La₃Se₄ in I4̄3d / RPBE / formation energy from the elements: -1.93 eV per atom; vs expt.: formation enthalpy = -1340 kJ/mol (298 K)
B2 ZrIr / PBE / formation energy from the elements: -0.79 eV per atom